First-principles data

crystal  space group  system  functional  remark  result  experiment
triclinic Ga<sub>2</sub>InAl<sub>5</sub>P<sub>6</sub>As<sub>2</sub>  P1  -  LDA  -  calculated largest eigenvalue gap in the neighborhood of the Fermi level 1.375 eV; calculated highest occupied to lowest unoccupied eigenvalue gap 1.375 eV  -
rhombohedral ZnCd<sub>3</sub>SeTe<sub>3</sub>  R3m  -  r²SCAN  -  calculated largest eigenvalue gap in the neighborhood of the Fermi level 0.853 eV; calculated highest occupied to lowest unoccupied eigenvalue gap 0.853 eV  -
SmSI-type hafnium nitride chloride  -  O substituting for Cl (OCl), doped with 25% oxygen, biaxially strained by +1.6% in the ordered crystal's own (0001) plane  B3LYP+D3(BJ)  -  calculated largest eigenvalue gap in the neighborhood of the Fermi level 1.732 eV; calculated highest occupied to lowest unoccupied eigenvalue gap 0.675 eV; total magnetization of the cell 1 μ_B; maximum spin magnetic moment on a single atom 0.380 μ_B  undoped HfNCl (β, R-3m): band gap 3.5 eV (indirect, approximate)
Cd2SeTe  R3m  neutral Te-on-Cd antisite (next to 3 Se and 1 Te), 28-atom cell  HSE06@PBE  -  calculated largest eigenvalue gap in the neighborhood of the Fermi level 1.319 eV; calculated highest occupied to lowest unoccupied eigenvalue gap 1.319 eV  -
Al2O3  R-3  Cl substituting for O, 1 in 24  r²SCAN  -  calculated largest eigenvalue gap in the neighborhood of the Fermi level 6.055 eV; calculated highest occupied to lowest unoccupied eigenvalue gap 0.000 eV  undoped Al2O3 (α (corundum), R-3c): band gap 9.0 eV (approximate value)
HfZrSSe3  P3m1  -  r2SCAN+rVV10  -  calculated largest eigenvalue gap in the neighborhood of the Fermi level 0.532 eV; calculated highest occupied to lowest unoccupied eigenvalue gap 0.532 eV  -
tetragonal Zn<sub>2</sub>SiGeAs<sub>4</sub>  I-4  neutral Si antisite on the Ge site (SiGe), 40-atom simulation cell  revPBE+D3(BJ)  -  calculated largest eigenvalue gap in the neighborhood of the Fermi level 0.794 eV; calculated highest occupied to lowest unoccupied eigenvalue gap 0.794 eV  -
cubic In<sub>4</sub>CdZnO<sub>8</sub>  F-43m  -  LDA  -  calculated largest eigenvalue gap in the neighborhood of the Fermi level 1.057 eV; calculated highest occupied to lowest unoccupied eigenvalue gap 1.057 eV  -
orthorhombic SnHf<sub>3</sub>O<sub>8</sub>  Immm  Al substituting for Hf (AlHf) (site 1 of 2), substitution level 1/6  HSEsol  -  calculated largest eigenvalue gap in the neighborhood of the Fermi level 3.532 eV; calculated highest occupied to lowest unoccupied eigenvalue gap 0.411 eV; total magnetization of the cell 0.998 μ_B; maximum spin magnetic moment on a single atom 0.253 μ_B  -
tetragonal SnHgCdS<sub>4</sub>  I-4  -  HSE06@PBE  -  calculated largest eigenvalue gap in the neighborhood of the Fermi level 1.885 eV; calculated highest occupied to lowest unoccupied eigenvalue gap 1.885 eV  -
trigonal ordered In<sub>0.25</sub>Ga<sub>0.75</sub>S  P3m1  neutral S vacancy (VS) (site 3 of 4), 32-atom simulation cell  HSE06@PBE  -  calculated largest eigenvalue gap in the neighborhood of the Fermi level 0.875 eV; calculated highest occupied to lowest unoccupied eigenvalue gap 0.875 eV  -
rhombohedral ordered CdI<sub>1.5</sub>Cl<sub>0.5</sub>  R-3m  -  PBE0@PBE  -  calculated largest eigenvalue gap in the neighborhood of the Fermi level 3.572 eV; calculated highest occupied to lowest unoccupied eigenvalue gap 3.572 eV  -
aluminum arsenide (AlAs)  -  neutral Al vacancy (VAl), 32-atom simulation cell  PBE+D3(BJ)  doubtful: the moment doesn't fit the electron count, so bands are partly filled on this k-mesh  calculated largest eigenvalue gap in the neighborhood of the Fermi level 1.133 eV; calculated highest occupied to lowest unoccupied eigenvalue gap 0.000 eV  undoped AlAs (F-43m): band gap 2.16 eV (approximate)
rhombohedral Ag<sub>2</sub>SiTeO<sub>6</sub>  R3  Ge substituting for Si (GeSi), substitution level 1/4  HSE06@PBE  doubtful  calculated largest eigenvalue gap in the neighborhood of the Fermi level 2.104 eV  -
2H β-gallium selenide  -  neutral Se vacancy (VSe), 32-atom simulation cell  LDA  -  calculated largest eigenvalue gap in the neighborhood of the Fermi level 0.326 eV; calculated highest occupied to lowest unoccupied eigenvalue gap 0.181 eV  undoped GaSe (P63/mmc): band gap 2.0 eV
TiCdCl<sub>6</sub>  -  Nb substituting for Ti (NbTi) in a sheet, substitution level 1/4  GGA-PBE  -  calculated largest eigenvalue gap in the neighborhood of the Fermi level 1.952 eV; calculated highest occupied to lowest unoccupied eigenvalue gap 0.052 eV  -
cubic CsMnF3  Pm-3m  Cu substituting for Mn, 1 in 6  r²SCAN  -  calculated largest eigenvalue gap in the neighborhood of the Fermi level 3.130 eV; calculated highest occupied to lowest unoccupied eigenvalue gap 0.000 eV  -
monoclinic ordered Si<sub>0.5</sub>Ge<sub>0.5</sub>  Cm  As substituting for Ge (AsGe) (next to 3 Ge and 1 Si), substitution level 1/18  GFN1-xTB (tight binding)  -  calculated largest eigenvalue gap in the neighborhood of the Fermi level 0.365 eV; calculated highest occupied to lowest unoccupied eigenvalue gap 0.000 eV  Si0.5Ge0.5 (alloy, amorphous): optical gap 1.45 eV (film, hydrogenated a-Si,Ge:H, about 50 at.% Ge, glow discharge, Tauc plot)
monoclinic Ge<sub>5</sub>Si  P2<sub>1</sub>  -  r²SCAN  -  calculated largest eigenvalue gap in the neighborhood of the Fermi level 0.631 eV; calculated highest occupied to lowest unoccupied eigenvalue gap 0.631 eV  -
ScInAl2N4  P3m1  neutral Sc vacancy, 32-atom cell  GGA-PBEsol  -  calculated largest eigenvalue gap in the neighborhood of the Fermi level 1.133 eV; calculated highest occupied to lowest unoccupied eigenvalue gap 0.000 eV  -
ferroelectric LiTaO3  R3c  Ru substituting for Ta, 1 in 8  HSE06+D3(BJ)  doubtful  calculated largest eigenvalue gap in the neighborhood of the Fermi level 2.634 eV  undoped LiTaO3 (R3c): band gap 4.8 eV (powder, UV-vis diffuse reflectance)
monoclinic In<sub>4</sub>GaAlP<sub>6</sub>  Pm  point defect As<sub>P</sub> (next to 2 Ga and 2 In), 1 in 12  SCAN  -  calculated largest eigenvalue gap in the neighborhood of the Fermi level 1.077 eV; calculated highest occupied to lowest unoccupied eigenvalue gap 1.077 eV  -
double perovskite strontium magnesium tungstate  I4/m  neutral Sr antisite on the Mg site (SrMg), 40-atom simulation cell  LDA  -  calculated largest eigenvalue gap in the neighborhood of the Fermi level 2.834 eV; calculated highest occupied to lowest unoccupied eigenvalue gap 2.834 eV  undoped Sr2MgWO6 (I4/m): band gap 3.6 eV (powder, diffuse reflectance)
GaP  R-3m  neutral P-on-Ga antisite, under +0.75% of biaxial strain in the (0001) plane, 28-atom cell  GGA-PBE  -  calculated largest eigenvalue gap in the neighborhood of the Fermi level 0.461 eV; calculated highest occupied to lowest unoccupied eigenvalue gap 0.175 eV  undoped GaP (phase not stated): band gap 2.25 eV (298 K, from conductivity slope or optical absorption edge, not stated which)
orthorhombic tantala (Ta<sub>2</sub>O<sub>5</sub>)  Pbam  Ti substituting for Ta (TiTa), substitution level 1/8  HSE06  -  calculated largest eigenvalue gap in the neighborhood of the Fermi level 4.027 eV; calculated highest occupied to lowest unoccupied eigenvalue gap 0.000 eV  undoped Ta2O5 (phase not stated): band gap 4.0 eV
hexagonal MoWS<sub>2</sub>Te<sub>2</sub>  P-6m2  As substituting for S (AsS), substitution level 1/8  HSE06  -  calculated largest eigenvalue gap in the neighborhood of the Fermi level 0.579 eV; calculated highest occupied to lowest unoccupied eigenvalue gap 0.000 eV  -
rhombohedral AlGa<sub>2</sub>InO<sub>6</sub>  R3  -  PBE+D3(BJ)  -  calculated largest eigenvalue gap in the neighborhood of the Fermi level 2.636 eV; calculated highest occupied to lowest unoccupied eigenvalue gap 2.636 eV  -
Ga5AlN6  Cm  neutral Ga vacancy (site 4 of 5), 24-atom cell  HSEsol  -  calculated largest eigenvalue gap in the neighborhood of the Fermi level 0.536 eV; calculated highest occupied to lowest unoccupied eigenvalue gap 0.506 eV; total magnetization of the cell 3 μ_B; maximum spin magnetic moment on a single atom 0.567 μ_B  -
monoclinic ordered Ge<sub>1.5</sub>Si<sub>1.5</sub>N<sub>4</sub>  C2  neutral Ge vacancy (VGe) (site 1 of 2), 28-atom simulation cell  PBE0  doubtful  calculated largest eigenvalue gap in the neighborhood of the Fermi level 2.103 eV  -
monoclinic NbTaY<sub>2</sub>O<sub>8</sub>  C2  -  r²SCAN  -  calculated largest eigenvalue gap in the neighborhood of the Fermi level 4.136 eV; calculated highest occupied to lowest unoccupied eigenvalue gap 4.136 eV  -
monoclinic NaRbH<sub>2</sub>O<sub>2</sub>  Pm  -  r²SCAN  -  calculated largest eigenvalue gap in the neighborhood of the Fermi level 3.132 eV; calculated highest occupied to lowest unoccupied eigenvalue gap 3.132 eV  -
hexagonal ordered Sn<sub>0.5</sub>Si<sub>0.5</sub>C  P6<sub>3</sub>mc  -  GGA-PBEsol  -  calculated largest eigenvalue gap in the neighborhood of the Fermi level 1.548 eV; calculated highest occupied to lowest unoccupied eigenvalue gap 1.548 eV  -